{"compound": "AuPd4Fe", "space_group": "#47", "system": "FM configuration", "method": "PBEsol", "average volume per atom [Å^3/atom]": 14.6}
{"compound": "AgRbC2N2", "space_group": "#166", "method": "TASK", "photon energy at which the absorption coefficient reaches 10 μm⁻¹ [eV]": 5.211, "589 nm reflectivity [%]": 4.154, "real part of the complex refractive index at 589 nm": 1.512, "optical extinction coefficient at a wavelength of 589 nm": 0.000, "real part of the complex refractive index at 193 nm": 1.976, "optical extinction coefficient at a wavelength of 193 nm": 0.136}
{"compound": "LaZnGa3", "space_group": "I-4m2", "system": "+1.8% shear strain between [100] and [001]", "method": "PET-MAD-S 1.6 (machine-learned potential)", "elastic strain energy [meV per atom]": 0.919, "τ [GPa]": 0.779}
{"compound": "SC16 gallium(III) arsenide", "system": "uniaxial [110] strain of -1%", "method": "GFN1-xTB (tight binding)", "average volume per atom [Å^3/atom]": 22.0, "measured": "unstrained GaAs (F-43m): volume = 22.59 Å³/atom (diffraction)"}
{"compound": "In3GaNAs3", "space_group": "R3m", "system": "at 4 GPa", "method": "AM05", "density of states N(E) averaged over approximately EF ± 0.2 eV [states/eV per atom]": 0.118}
{"compound": "Bi2Te3O10", "space_group": "#15", "system": "-1.5% (001) biaxial strain", "method": "HSE06", "calculated Eg (direct) [eV]": 4.038}
{"compound": "Fe2AlGe", "space_group": "Fmm2", "method": "PET-OMat-S (machine-learned potential)", "enthalpy of formation [eV atom⁻¹]": -0.21}
{"compound": "Mn6CN2", "space_group": "P-31m", "system": "at 10 GPa", "method": "PBEsol", "a [angstrom]": 4.664, "c-axis lattice parameter [angstrom]": 4.299, "volumetric mass density [g/cm³]": 7.581, "average nearest-neighbor distance [angstrom]": 1.892, "min. Mn–1NN distance [angstrom]": 1.890, "d_max from Mn to its first coordination shell [angstrom]": 1.905}
{"compound": "Pt2PdBaO6", "space_group": "#65", "method": "PBEsol", "density of states N(E) averaged over approximately EF ± 0.2 eV [states/eV per atom]": 0.296, "Hill shear modulus [GPa]": 50.97, "Young's modulus (Voigt–Reuss–Hill average) [GPa]": 139.9, "ν_VRH": 0.372, "longitudinal sound speed in the polycrystalline material [km/s]": 5.153, "transverse acoustic velocity vT in polycrystalline form [km/s]": 2.323}
{"compound": "Cd3Al2P4", "space_group": "C2/c", "method": "rMS-RPBEl", "hole effective mass (harmonic mean over directions) [m₀]": 0.286}
{"compound": "strontium trisulfide (SrS3)", "space_group": "#41", "system": "+2.4% biaxial strain in (001), no Poisson relaxation", "method": "LDA", "calculated electronic band gap [eV]": 0.95}
{"compound": "Bi2Zn2Mg", "space_group": "#164", "method": "PBEsol", "elastic stiffness constant C33 [GPa]": 70.94, "elastic stiffness constant C44 [GPa]": 3.81, "ν_VRH": 0.427, "longitudinal sound speed in the polycrystalline material [km/s]": 2.649, "transverse acoustic velocity vT in polycrystalline form [km/s]": 0.944, "Debye temperature from elastic constants [K]": 109.3}